{"formula": "WInOI4", "sg": "C2/m", "xc": "r2SCAN+rVV10", "calculated VBM–CBM gap [eV]": 0.00}
{"formula": "C6H2B2Cl2O4", "sg": "P-1", "case": "at 2 GPa", "xc": "r2SCAN+D4", "volume per atom [Å³/atom]": 11.4, "expt.": "C6H2B2Cl2O4 (P-1) at ambient pressure: volume 13.04 Å³/atom (100 K, diffraction)"}
{"formula": "HfTi2Ni4Sb4", "sg": "Ama2", "xc": "PBEsol", "calculated minimum vertical band gap [eV]": 0.522}
{"formula": "CsRbH2Cl4", "sg": "I422", "case": "at 1 GPa", "xc": "DD-PBE0", "calculated VBM–CBM gap [eV]": 8.64}
{"formula": "NbWO4", "sg": "Cmmm", "xc": "r2SCAN", "volume per atom [Å³/atom]": 11.4}
{"formula": "C6F8O4", "sg": "P-1", "case": "at 3 GPa", "xc": "HSE06+D3", "cell parameter a [Å]": 4.273, "b [Å]": 4.906, "c-axis length [Å]": 9.382, "volumetric mass density [g/cc]": 2.530, "mean nearest-neighbour distance [Å]": 1.299}
{"formula": "As2S2Se", "sg": "R3m", "xc": "PET-OMAD-S+D3(BJ) (machine-learned potential)", "volume per atom [Å³/atom]": 19.6}
{"formula": "Nb2SiC", "sg": "P6_3/mmc", "xc": "r2SCAN", "volumetric mass density [g/cc]": 6.745, "mean nearest-neighbour distance [Å]": 2.324, "cell parameter a [Å]": 3.227, "c-axis length [Å]": 12.33, "average nearest-neighbor distance at the 12-coordinate Si site [Å]": 2.939}
{"formula": "Pb2STe", "sg": "R3m", "xc": "PBEsol", "volume per atom [Å³/atom]": 29.3}
{"formula": "Pb3Zn3SeTe5", "sg": "P2/m", "xc": "PBEsol", "volume per atom [Å³/atom]": 27.1}
{"formula": "Sr2MgH6", "sg": "P-3m1", "xc": "PBEsol", "enthalpy of formation [eV/atom]": -0.49}
{"formula": "ordered In0.5Al0.5Te", "sg": "Cm", "case": "[100] axis strained uniaxially by -1.5%", "xc": "SevenNet-l3i5 (machine-learned potential)", "volume per atom [Å³/atom]": 33.3}
{"formula": "C4H5NO4Se", "sg": "P-1", "xc": "HSE06+D3(BJ)", "volume per atom [Å³/atom]": 10.7}
{"formula": "MgCd5ZnTe7", "sg": "R3m", "xc": "PBEsol", "volume per atom [Å³/atom]": 33.2}
{"formula": "Co3Ir2Si5", "sg": "P4/mmm", "xc": "LDA", "remark": "doubtful: it includes the strain energy of another functional's geometry", "enthalpy of formation [eV/atom]": -0.47}
{"formula": "PuGe3", "sg": "Pm-3m", "xc": "HSE06", "remark": "not the ground state", "calculated VBM–CBM gap [eV]": 0.00}
{"formula": "Cs2HfBr5I", "sg": "I4mm", "case": "-2% (110) biaxial strain", "xc": "HSE06", "volume per atom [Å³/atom]": 39.1}
{"formula": "Sn2BAs", "sg": "Cmcm", "xc": "LDA", "remark": "doubtful: it includes the strain energy of another functional's geometry", "enthalpy of formation [eV/atom]": 0.32}
{"formula": "Y4Au3Zn", "sg": "P4/mmm", "xc": "r2SCAN+SOC", "volume per atom [Å³/atom]": 22.8}
{"formula": "Mn2CoAl", "sg": "F-43m", "xc": "HSE06", "remark": "doubtful: it includes the strain energy of another functional's geometry", "enthalpy of formation [eV/atom]": -0.05}
{"formula": "CaAg2Se4", "sg": "I4_1/a", "case": "under 4 GPa", "xc": "r2SCAN", "cell parameter a [Å]": 6.671, "c-axis length [Å]": 13.90, "volumetric mass density [g/cc]": 6.140, "mean nearest-neighbour distance [Å]": 2.571, "d_min(Ag–first shell) [Å]": 2.544, "maximum first-shell bond length around silver [Å]": 2.715}
{"formula": "Ca2Ag", "sg": "Pnma", "xc": "BLYP", "N(E) within ~0.4 eV of EF [states/eV per atom]": 0.833}
{"formula": "V2FePt9", "sg": "P4/mmm", "xc": "HSE06", "remark": "doubtful", "enthalpy of formation [eV/atom]": -0.61}
{"formula": "C5FeO5", "sg": "C2/c", "case": "under 4 GPa", "xc": "HSE06+D3", "remark": "doubtful", "directionally averaged hole effective mass (harmonic mean) [m_e]": 4.928}